DFT results

## α-Ga2O3 (space group R-3c)
HSE06@PBE results
calculated E_g: 4.04 eV
observed: band gap 5.1 eV (α, corundum)

## ordered NiSe0.5Te0.5, atomically thin sheet, uniaxial ε = +2.4% along the shortest lattice translation
PBEsol results
remark: doubtful
vacuum work function: 4.91 eV

## MnO (space group P42/mmc), on the lattice of CuO
RPBE+U results
magnetic moment: 2.11 μ_B/atom

## In4O4SSe (space group Pmmm)
PBEsol results
largest In–ligand distance in the first coordination shell: 2.230 angstrom

## HgBr2, atomically thin sheet
PBEsol results
EA: 4.77 eV

## ZnSiO3 (space group Imm2), -1.2% uniaxial strain along [100]
PBEsol results
electron effective mass: 0.34 mₑ

## MnTe2 (space group Pa-3)
rev-vdW-DF2 results
average volume per atom: 23.9 Å^3/atom
observed: volume 27.89 Å³/atom (diffraction)

## In4GaSb5 (space group R3m), -1% uniaxial strain along [11-20]
PBE results
average strain perpendicular to the loading direction: 0.266 %

## ordered RuGe0.5Si0.5 (space group Fm-3m)
LDA results
density of states within about 0.2 eV of the Fermi energy: 0.176 states/eV per atom
mean Fermi velocity ⟨v_F⟩: 8.668 10⁵ m/s

## BaSnZr2O6 (space group P4/mmm)
PBEsol results
density: 6.158 g/cm3
nearest-neighbor distance averaged over all atoms: 2.246 angstrom
lattice parameter along the a axis: 4.162 angstrom
lattice constant c: 8.318 angstrom
avg. NN distance at the Ba site (12 neighbors): 2.952 angstrom

## α-cristobalite SiO2
HSE06@PBE results
calculated E_g: 7.41 eV
observed: SiO2 (amorphous): band gap 8.9 eV (approximate)

## MoP (space group P-6m2), -3% biaxial strain in the (10-10) plane
vdW-DF-cx results
density of states within about 0.2 eV of the Fermi energy: 0.399 states/eV per atom
mean Fermi velocity ⟨v_F⟩: 6.116 10⁵ m/s
energy relative to the unstrained structure: 38.77 meV atom⁻¹
average in-plane stress (tensile positive): -14.62 GPa

## BaPdNiAs2 (space group I-4m2), +0.5% biaxial strain in the (110) plane
PBEsol results
average volume per atom: 20.6 Å^3/atom

## HfZrO4 (space group Pmmn), -1% uniaxial strain along [100]
LDA results
energy relative to the unstrained structure: 0.950 meV atom⁻¹
stress along the uniaxial loading direction (positive for tension): -2.709 GPa

## ordered Ca0.5Sr0.5SnO3 (space group P4/mmm)
MACE-MPA-0 (machine-learned potential) results
remark: without LO-TO splitting
highest phonon wavenumber at q = 0 (without LO–TO splitting): 752 1/cm

## Fe2IrNi (space group P2/m)
SCAN results
remark: not the ground state
magnetic moment: 1.64 μ_B/atom

## ordered In0.4Ga0.4Al0.2N (space group R3m), uniaxial strain ∥ [11-20]: +3%
LDA results
calculated E_g: 0.63 eV

## Hf2ZrTiO8 (space group P-42m), -0.75% uniaxial strain along [100]
PBEsol results
average volume per atom: 10.6 Å^3/atom

## rock salt LiBr, under an applied pressure of 1.5 GPa
HSE06@PBE results
calculated lowest direct band-gap energy E_dir: 6.391 eV
observed: LiBr (NaCl structure, Fm-3m) at ambient pressure: band gap 7.95 eV

## LiInO2 (space group R-3m)
PBE+D3(BJ) results
remark: without LO-TO splitting
highest phonon wavenumber at q = 0 (without LO–TO splitting): 478 1/cm

## RbAu (space group Pm-3m), on the lattice of CsAu
WC results
calculated E_g: 0.68 eV

## SrCl2 (space group P42/mnm)
HSE06@PBE results
calculated E_g: 6.56 eV
observed: SrCl2 (Fm-3m): band gap 7.5 eV (Cl K and L2)

## TiPt3S6Se2 (space group P3m1), -2.4% biaxial strain in the (0001) plane
PBE+D3(BJ) results
lattice parameter along the a axis: 3.494 angstrom
lattice constant c: 20.84 angstrom
density: 7.412 g/cm3
nearest-neighbor distance averaged over all atoms: 2.412 angstrom
shortest Se–neighbor distance in the first coordination shell: 2.470 angstrom
largest Se–ligand distance in the first coordination shell: 2.473 angstrom

## WSSe, sheet, +4% uniaxial strain along a shortest lattice vector, other dimensions held
WC results
reciprocal of the direction-averaged inverse hole effective mass: 1.859 mₑ

## corundum-type Mg4Ta2O9 (space group P-3c1), +3% biaxial strain parallel to (11-20)
r²SCAN results
lattice parameter along the a axis: 5.242 angstrom
lattice constant c: 14.45 angstrom
density: 5.981 g/cm3
nearest-neighbor distance averaged over all atoms: 1.971 angstrom
shortest Ta–neighbor distance in the first coordination shell: 1.903 angstrom
largest Ta–ligand distance in the first coordination shell: 2.160 angstrom
observed: unstrained Mg4Ta2O9 (P-3c1): a = 5.163, c = 14.035 Å (single crystal, single-crystal X-ray diffraction)

## ordered In0.5Ga0.5AlO3 (space group R3), uniaxial strain ∥ [0001]: -1.6%
PBE results
average strain perpendicular to the loading direction: 0.331 %

## Pb3CdSn2Te6 (space group Cmmm)
r²SCAN results
average volume per atom: 33.0 Å^3/atom

## ordered CsSn0.5Ge0.5Br3 (space group P4/mmm)
PBE results
heat of formation: -1.33 eV/atom

## Pb2GeSe3 (space group P-3m1)
PBEsol results
remark: without LO-TO splitting
highest phonon wavenumber at q = 0 (without LO–TO splitting): 167 1/cm

## In2AlAs3 (space group Cc), +1% biaxial strain parallel to (010)
PBEsol results
average volume per atom: 26.6 Å^3/atom

## MnCoPt3Pd3 (space group P-4m2), using the MnCoPt3Ni3 cell parameters
r²SCAN results
density of states within about 0.2 eV of the Fermi energy: 0.710 states/eV per atom
spin polarization near the Fermi level: -5.64 %
largest single-site spin moment (m_max): 3.933 μB

## FeNi (space group P4/mmm), using the FePd cell parameters
EAM (force field) results
minimum optical phonon frequency ω_min at the Γ point (imaginary modes negative): 127.7 1/cm